DFT results

Task: estimate the PET-OMat-S (machine-learned potential) result for Ti2CrN3 (Immm).
Answer: shear modulus (Hill average) 132.7 GPa, Young's modulus (Hill average) 336.4 GPa, Poisson's ratio (Hill average) 0.267, longitudinal speed of sound in a polycrystal 8.612 km/s, transverse speed of sound in a polycrystal 4.854 km/s and elastic Debye temperature 763.9 K

Q: What does GGA-PBE give for the (10-10) surface of hexagonal InGaO3 (P63/mmc) (5.8 Å film) (remark: doubtful: it includes the strain energy of another functional's geometry)?
A: The surface energy is 0.78 J/m².

Experimentally, FeCl2 (R-3m) has a formation enthalpy of -341.79 kJ/mol (298.15 K).
Q: What does SCAN give for FeCl2 (R-3m) (remark: doubtful: it includes the strain energy of another functional's geometry)?
A: The energy of formation is -1.08 eV per atom.

In the lab, TiAg (P4/mmm) shows a volume of 17.17 Å³/atom (diffraction).
Task: estimate the DFT-LDA result for TiAg (P4/nmm).
Answer: volume 16.0 Å³ per atom

Q: What does PET-OMat-S (machine-learned potential) give for the Sr2ZrTiO6 (1 0 0) surface (I4/m) (5.7 Å thick film)?
A: The surface energy is 0.82 J/m².

Q: What does MACE-MPA-0 (machine-learned potential) give for SiGeC2O8 (P1) (remark: doubtful: the cell and its end members may not have kept one structure)?
A: The energy of mixing from SiCO4 and GeCO4 in the P1 structure is 13.39 meV/atom.

Task: estimate the GGA-PBEsol result for the Sr2OS (11-20) surface (R-3m) (3.9 Å thick film).
Answer: ionization potential 4.27 eV

Q: What does r²SCAN give for the (0001) surface of V3S4 (P63/m) (8.0 Å film)?
A: The density of states within about 0.2 eV of the Fermi level is 0.863 states/eV per atom.

Experimentally, ZnSnO3 (phase not stated) has a band gap of 3.5 eV (1e+20 carriers per cm³).
Q: What does r²SCAN give for the point defect Al_{Zn} in ZnSnO3 (R32) (sublattice concentration 1/8)?
A: The theoretical widest gap near the Fermi level is 1.771 eV and the theoretical gap between filled and empty levels is 0.000 eV.

Q: What does rev-vdW-DF2 give for the point defect Ag_{Sn} (site 3 of 3) in CuSn3O4 (P4mm) (sublattice concentration 1/12)?
A: The density of states within about 0.4 eV of the Fermi level is 0.243 states/eV per atom.

Q: What does PET-OMat-S (machine-learned potential) give for the point defect Sn_{Te}⁰ (next to 3 Pb and 3 Sn) in PbCdSnTe3 (P3m1) (24 atoms per supercell, pure elements as reference)?
A: The defect formation energy is 1.59 eV.

Q: What does GGA-PBE give for the PtAu5 (1 0 0) surface (C2/m) (14.2 Å thick film)?
A: The density of states within about 0.2 eV of the Fermi level is 0.401 states/eV per atom.

Q: What does GGA-PBE give for Sr substituting for Ba in BaPbZr2O6 (Pmm2) (1 in 4)?
A: The lattice constant a is 4.203 Å, the lattice constant b is 8.407 Å, the lattice constant c is 4.258 Å, the mean distance from the doped site to its 12 nearest neighbours is 2.962 Å and the change in volume per atom is -0.485 %.

Task: estimate the DFT-LDA result for the NbMnP (0 1 0) surface (Pnma) (3.6 Å thick film) (remark: doubtful: it includes the strain energy of another functional's geometry).
Answer: surface energy 3.06 J/m²

Task: estimate the DFT-LDA result for the CsBrF (1 1 0) surface (I4/mmm) (9.1 Å thick film).
Answer: theoretical smallest direct gap 2.517 eV

Experiment gives GaP (F-43m) an ionisation energy of 5.86 eV.
Task: estimate the GGA-PBEsol result for the wurtzite GaP (10-10) surface (P63mc) (6.6 Å thick film).
Answer: ionization potential 5.30 eV